First-principles data

Compound, Space group, System, Theory, Volume [Å³ per atom], expt.
ZrTiWN3, P3m1, -, GGA-PBEsol, 10.3, -
trigonal gallium aluminum bismuth antimonide (GaAlBiSb), "P3m1, #156", "superlattice, 2/2 stacking", PET-OMat-S (machine-learned potential), 31.9, -
orthorhombic ordered TaWGe0.5Si3.5, "Imm2, #44", "superlattice, 1/1 stacking", SevenNet-l3i5 (machine-learned potential), 14.4, -
orthorhombic ordered PdGe0.5Si0.5, "Pmn2_1, #31", -, MACE-MPA-0 (machine-learned potential), 15.5, -
zincblende AlP, -, -, GGA-PBE, 20.9, -
orthorhombic ZrSc2As2SeS, "Pmm2, #25", "superlattice, 2/2 stacking", GGA-PBE, 22.2, -
orthorhombic PbSnGeSi, "Pmm2, #25", "superlattice, 1/1 stacking", GGA-PBEsol, 29.0, -
Ge4S2TeSe, Pm, 3 + 3 superlattice, GGA-PBEsol, 21.6, -
InAlN2, P3m1, -, GGA-PBE, 13.2, -
rhombohedral ordered MgS0.5Se0.5, "R3m, #160", -, GGA-PBEsol, 24.3, -
monoclinic ordered SnTe0.25Se0.25S1.5, "C2, #5", "superlattice, 2/2 stacking", GGA-PBEsol, 29.3, -
tetragonal ordered Cd0.5Zn0.5Te, "I-42d, #122", -, PET-OMat-S (machine-learned potential), 32.8, -
tetragonal ordered In0.5Ga0.5As0.5P0.5, "P-4m2, #115", "superlattice, 2/2 stacking", PET-OMAD-S (machine-learned potential), 24.0, -
CdHgSe2, P3m1, 3 + 3 superlattice, optB88-vdW, 29.4, -
rhombohedral indium gallium oxide (InGaO3), "R3c, #161", -, SevenNet-l3i5 (machine-learned potential), 11.5, InGaO3 (P63/mmc): volume 11.42 Å³/atom (diffraction)
hexagonal intermetallic Mn3Cu3Sn2, "P-6m2, #187", "superlattice, 1/1 stacking", GGA-PBE, 14.7, -
CdHgS2, P3m1, 1 + 1 superlattice, CHGNet 0.3.0 (machine-learned potential), 26.7, -
Ta, Im-3m, -, EAM (force field), 18.0, volume 18.01 Å³/atom (diffraction)
orthorhombic HfSiO4, "Cmmm, #65", -, SevenNet-0 (machine-learned potential), 10.3, HfSiO4 (I41/amd): volume 10.73 Å³/atom (diffraction)
trigonal Cd2AsCl, "P3m1, #156", -, GGA-PBEsol, 28.7, -
monoclinic ordered Cd0.5Zn0.25Hg0.25Se0.5Te0.5, "Pm, #6", "superlattice, 1/1 stacking", Stillinger-Weber (force field), 29.3, -
orthorhombic ordered ZnSe0.5Te0.5, "Pmn2_1, #31", -, GGA-PBEsol, 24.9, -
trigonal titanium vanadium chromium nitride (TiVCrN3), "P-3m1, #164", -, GGA-PBEsol, 8.8, -
tetragonal HfZrCN, "P4/mmm, #123", -, r²SCAN, 12.3, -
cubic perovskite TiSrO3, -, -, GGA-PBE, 12.2, volume 11.85 Å³/atom (diffraction)
orthorhombic Ni2PtCoFe2Pd2, "Pmmm, #47", "superlattice, 2/2 stacking", GGA-PBE, 13.0, -
monoclinic lead tin selenide (Pb5SnSe6), "C2/m, #12", -, GGA-PBEsol, 28.0, -
tetragonal ordered GaAs0.5P0.5, "P-4m2, #115", -, PET-MAD-S 1.6+D3(BJ) (machine-learned potential), 21.1, -
AgGaO2, P3m1, -, MACE-MPA-0 (machine-learned potential), 13.9, "AgGaO2 (Pna21): volume 13.59 Å³/atom (293 K, diffraction)"
trigonal ordered In0.5Ga0.5Sb, "P3m1, #156", "superlattice, 3/3 stacking", PET-OMat-S (machine-learned potential), 33.3, -
Zr2TaTiSi4, Pm, 1 + 1 superlattice, GGA-PBE, 16.4, -
tetragonal Ba2F2BrCl, "P4mm, #99", "superlattice, 1/1 stacking", GGA-PBEsol, 23.5, -